Ag13OsO6 (Fm-3c): calculated and measured properties

Volume. Calculations give 14.38 Å³/atom with r2SCAN. In the lab it is 14.28 Å³/atom (diffraction).